First-principles data

PBEsol run on TlCr5Se8 (C2/m) finished: calculated VBM–CBM gap = 0.2 eV
revPBE+D3 run on Ca2AlTaO6 (P21/c) finished: static k value = 22; vs measured: Ca(Al0.5Ta0.5)O3 (alloy, perovskite, P21/c): static permittivity 20 (ceramic, microwave frequency)
LDA run on Rb2ZrF6 (P-3m1) (remark: the highest polar mode's) finished: ωTO(Γ) = 515 cm-1
HSE06 run on CeSn3 (Pm-3m) finished: volume per atom = 27 Å³ per atom; vs measured: volume 26.14 Å³/atom (diffraction)
AM05 run on fluorite CdF2 finished: ωTO(Γ) = 205 cm-1; vs measured: zone-centre TO phonon 204 cm⁻¹ (fluorite, single crystal, infrared)
SCAN run on rock-salt KBr (Fm-3m) finished: aggregate shear modulus = 8.97 GPa, isotropic modulus of elasticity E = 22.9 GPa, effective isotropic Poisson ratio = 0.273, elastic stiffness c11 = 41.3 GPa, elastic stiffness c12 = 4.5 GPa, elastic stiffness c13 = 4.5 GPa; vs measured: shear modulus 7.2 GPa (rocksalt), Young's modulus 27 GPa, Poisson's ratio 0.276 (298 K, adiabatic, Hill average of single-crystal elastic constants, ultrasonic), C11 33.3 GPa (single crystal, 298 K), C12 6 GPa (single crystal, diffuse X-ray scattering)
revTPSS run on ZrMo2 Laves phase finished: magnetic moment per atom = 0.0 μB/atom
rev-vdW-DF2 run on wurtzite BeO (P63mc) finished: bulk modulus K = 214 GPa; vs measured: bulk modulus 224.4 GPa (wurtzite, 298 K, adiabatic, Hill average from single-crystal constants, ultrasonic pulse)
LAK run on Nb4AlC3 (P63/mmc) finished: formation energy = -0.6 eV/atom
r2SCAN run on β-CdTeO3 (Pnma) finished: volume per atom = 15 Å³ per atom; vs measured: volume 14.95 Å³/atom (293 K, diffraction)
rVV10 run on Pb7Bi4Se13 (C2/m) finished: formation energy = -0.5 eV/atom
AM05 run on hexagonal HfB2 finished: volume per atom = 10 Å³ per atom; vs measured: volume 9.90 Å³/atom (diffraction)
HSE06 run on HfGeO4 (I41/a) finished: volume per atom = 10 Å³ per atom; vs measured: volume 10.34 Å³/atom (diffraction)
r2SCAN0 run on Cs4Ge(P2Se6)2 (Pca21), cell and ions relaxed in r2SCAN+rVV10 finished: calculated VBM–CBM gap = 3.0 eV; vs measured: Cs4Ge(P2Se6)2 (orthorhombic): band gap 2.0 eV
r2SCAN run on β-K2CrO4 finished: unit cell dimension a = 7.632 Å, b = 5.857 Å, c lattice constant = 10.349 Å; vs measured: a = 7.663, b = 5.922, c = 10.388 Å (diffraction, on the paper's own axes)
LDA run on Magnéli phase V5O9 finished: unit cell dimension a = 5.306 Å, b = 6.978 Å, c lattice constant = 8.151 Å, lattice angle α = 67.82 degrees, interaxial angle β = 75.75 degrees, γ = 69.14 degrees; vs measured: a = 5.47 Å (four-circle X-ray diffraction, on the paper's own axes)
PET-OMat, harmonic, on a structure that the potential relaxed and DFT didn't run on Ta2AlC MAX phase (P63/mmc) (remark: without LO-TO splitting) finished: highest-frequency Γ mode without LO–TO splitting = 659 cm-1
revPBE run on hexagonal perovskite Ba5Nb4O15 finished: calculated smallest direct band-gap energy Eg,dir = 2.77 eV; vs measured: smallest direct gap 3.9 eV (powder, diffuse reflectance)
r2SCAN run on K2WO4 (C2/m) finished: E_coh = 5.38 eV/atom
r2SCAN run on Cu2CoSnS4 (I-42m) finished: formation energy = -0.5 eV/atom
revTPSS run on Fe3Si (Fm-3m) finished: elastic stiffness c33 = 326 GPa, elastic stiffness c44 = 176 GPa, elastic stiffness c66 = 176 GPa; vs measured: C44 135 GPa (single crystal, 293 K, ultrasonic)
B3LYP run on Cs2SnI6 (Fm-3m) finished: calculated smallest direct band-gap energy Eg,dir = 1.49 eV
RPBE run on B1 RbBr finished: bulk modulus K = 9 GPa; vs measured: bulk modulus 13 GPa (rocksalt, 293 K)
HSE06+D3 run on Mg2Si (Fm-3m) finished: Debye temperature θD = 615 K; vs measured: Debye temperature 450 K (300 K)